Simulation summary

Compound & Symmetry & Method & E$_{form}$ [eV atom⁻¹] & lab value \\
\hline
GdTiSbO$_6$ & P312, #149 & r²SCAN+U & -2.87 & - \\
ReGe$_2$ & C2/m, #12 & DFT-r2SCAN & 0.03 & ReGe2 (phase not stated): formation enthalpy = -8.37 kJ/mol, or -0.0289 eV/atom (vapor-tension measurements) \\
TaMo & Cmmm & DFT-r2SCAN & -0.11 & - \\
monoclinic Ba$_2$BiTaO$_6$ & - & DFT-r2SCAN & -2.77 & - \\
MnNi5 & Cmmm & OFR2 & -0.09 & - \\
CaGeSe2 & Pm & r²SCAN+rVV10 & -1.25 & - \\
LiMn$_3$O$_6$ & Cm, #8 & DFT-r2SCAN & -2.10 & - \\
MgZn$_3$O$_4$ & Cm, #8 & r²SCAN+rVV10 & -1.98 & - \\
FePt$_2$ & I4/mmm, #139 & r²SCAN+rVV10 & -0.30 & - \\
BeSnAsP & I2$_1$2$_1$2$_1$, #24 & DFT-r2SCAN & -0.27 & - \\
Ti$_3$H$_4$ & Fd$\bar{3}$m, #227 & DFT-r2SCAN & -0.44 & - \\
ScMn$_2$SiC & Cmcm, #63 & DFT-r2SCAN & -0.45 & - \\
zinc-blende GaN & - & DFT-r2SCAN & -0.65 & GaN (P63mc): formation enthalpy = -160 kJ/mol \\
PbTaSe$_2$ & P$\bar{6}$m2, #187 & DFT-r2SCAN & -0.69 & - \\
CaTaN2 & R-3m & DFT-PBEsol & -1.39 & formation enthalpy = -643.7 kJ/mol (powder, high-temperature oxide melt drop solution calorimetry) \\
GeAs$_4$O$_{12}$ & Pbcn, #60 & DFT-r2SCAN & -1.24 & - \\
Ca$_3$Ag$_3$SiP$_2$ & P$\bar{6}$2m, #189 & DFT-r2SCAN & -0.74 & - \\
Ca3YPd4 & Pm & DFT-r2SCAN & -0.75 & - \\
YSn$_2$ & Cmcm, #63 & DFT-r2SCAN & -0.64 & formation enthalpy = -194.5 kJ/mol (direct isoperibol calorimetry) \\
Bi$_2$OSe$_2$ & P4/nmm, #129 & HSE06+D3 & -0.68 & - \\
CdSnGeSbP & P1, #1 & DFT-HSE06 & 0.04 & - \\
PdCu$_5$Al$_2$ & P4/mmm, #123 & DFT-r2SCAN & -0.29 & - \\
Sc$_5$Ti$_3$N$_8$ & R$\bar{3}$m, #166 & DFT-r2SCAN & -2.10 & - \\
HfTa$_2$C$_3$ & P$\bar{3}$m1, #164 & DFT-r2SCAN & -0.85 & - \\